Calculated properties

LDA predicts that orthorhombic SiGe7 (No. 25) ((001) plane strained biaxially by +0.5%) (remark: doubtful: the gap is so narrow that the bands may be crossed or inverted) has a computed minimum direct band gap of 0.047 eV.
LDA predicts that orthorhombic SnZn2O3 (No. 36) has a computed minimum direct band gap of 2.124 eV.
LAK predicts that PbZn3Se2Te2 (Cm) (+1.2% biaxial strain in the (010) plane) has a computed minimum direct band gap of 1.827 eV.
HSE06@PBE gives wurtzite AlN (+3.6% biaxial strain in (0001), no Poisson relaxation) a computed minimum direct band gap of 4.689 eV. When unstrained AlN (wurtzite, P63mc) is measured, the band gap is 6.2 eV (298 K).
PBE0@PBE gives SnSi5C6 (P3m1) a computed minimum direct band gap of 4.037 eV.
PBE+D3(BJ) gives CdI2-type MgI2 (P-3m1) (+2.25% shear strain between [1-100] and [11-20]) a computed minimum direct band gap of 3.729 eV.
vdW-DF2 predicts that monoclinic HfO2 (No. 12) (+1.6% biaxial strain in (100), no Poisson relaxation) has a computed minimum direct band gap of 4.703 eV. In experiments on unstrained HfO2 (phase not stated), the smallest direct gap is 5.9 eV.
HSE06@PBE predicts that Ta2O5 (Pmmn) has a computed minimum direct band gap of 4.700 eV. Experiment gives Ta2O5 (Amm2) a band gap of 4.0 eV (powder, diffuse reflectance).